Simulation summary

formula & symmetry & system & functional & remark & result & lab value \\
\hline
orthorhombic MoW$_2$GeSi$_5$ & #42 & - & PBEsol & - & density of states within about 0.4 eV of the Fermi level 0.135 states/eV per atom & - \\
hexagonal ZnMgSe$_2$ & #186 & (10$\bar{1}$0)-oriented surface, 10.6 Å thick layer & rVV10 & - & ionization potential 6.1 eV & - \\
VNbO4 & Imm2 & (100) surface, 4.0 Å film & PBE & - & calculated band gap 0.3 eV & - \\
hexagonal germanium carbide & #194 & freestanding sheet, number of layers: 2 & rev-vdW-DF2 & - & electron affinity 4.0 eV & - \\
orthorhombic GaTiSb & #43 & - & LDA & - & density of states within about 0.2 eV of the Fermi level 0.407 states/eV per atom & - \\
alpha-Sn & Fd-3m & - & GFN1-xTB (tight binding) & - & volume 34 Å³ per atom & volume = 34.19 Å³/atom (diffraction) \\
trigonal Sn$_3$SiGe$_4$ & #156 & - & PBEsol & - & lattice constant a 4.217 Å; lattice constant c 13.83 Å & - \\
α-quartz SiO2 & P3221 & (10-10) surface, 11.4 Å film & WC & doubtful: it includes the strain energy of another functional's geometry & surface energy 2.5 J/m² & surface energy = 1.03 J/m² (quartz, single crystal, (10-10) face, fracture surface energy) \\
tetragonal GaMnNi$_2$ & #139 & - & PBE & - & net magnetic moment 1.1 μB per atom & GaMnNi2 (L21, Fm-3m): saturation moment per atom = 1.04 μB (spontaneous magnetisation at 4.2 or 5 K) \\
TiS & P63/mmc & (10-10) surface, 5.5 Å film & r2SCAN & - & surface energy 1.0 J/m² & - \\
beta-gallium(III) oxide & #12 & (100)-oriented surface, 17.7 Å thick layer & PBE & - & electron affinity 4.5 eV & electron affinity = 4 eV (single crystal, (100) face, photoemission spectroscopy) \\
monoclinic Ge$_2$Sb$_4$SeTe$_7$ & #8 & freestanding sheet, 1-layer & optB88-vdW & doubtful & ionization potential 4.7 eV & - \\
rhombohedral silver chromium disulfide & #160 & (11$\bar{2}$0)-oriented surface, 3.5 Å thick layer & r2SCAN & - & work function 5.1 eV & - \\
CoNi2Al3 & P21/m & (010) surface, 8.0 Å film & PBEsol & - & density of states within about 0.2 eV of the Fermi level 0.536 states/eV per atom & - \\
LiAg2Zn & Fm-3m & - & PBEsol & - & volume 15 Å³ per atom & - \\
trigonal selenium & - & neutral selenium self-interstitial ($\mathrm{Se_{i}}$), 27-atom host supercell & PBE+D3(BJ) & - & largest shift of a host atom 0.995 Å & - \\
monoclinic HgZn$_2$Cd$_2$MgO$_6$ & #8 & - & PBEsol & - & mean distance from Zn to its 4 nearest neighbours 1.997 Å; mean distance from Hg to its 4 nearest neighbours 2.254 Å & - \\
rhombohedral In$_4$PAs$_3$ & #160 & selenium incorporated on the arsenic sublattice (SeAs) (site 1 of 3), 1 out of 12 & PBEsol & doubtful & substitution energy -0.1 eV & - \\
hexagonal AuPt & #187 & - & PET-OMAD-S (machine-learned potential) & - & formation energy 0.1 eV per atom & - \\
rhombohedral GaAl$_2$InO$_6$ & #146 & - & PBEsol & - & formation energy -2.4 eV per atom & - \\
In2GaTe2Se & P3m1 & - & SevenNet-l3i5 (machine-learned potential) & - & formation energy -0.3 eV per atom & - \\
Cu3Sn & P63/mmc & Ag substituting for Cu, 1 in 18 & LDA & - & density of states within about 0.4 eV of the Fermi level 0.254 states/eV per atom & - \\
hexagonal NbMoS$_4$ & #187 & neutral niobium monovacancy (VNb), biaxially strained by -1.2% in the (0001) plane, cell of 24 atoms & PBE+D3(BJ) & - & density of states within about 0.4 eV of the Fermi level 0.274 states/eV per atom & - \\
ScHfRu2 & P4/mmm & (110) surface, 4.6 Å film & PBE & - & surface energy 2.0 J/m² & - \\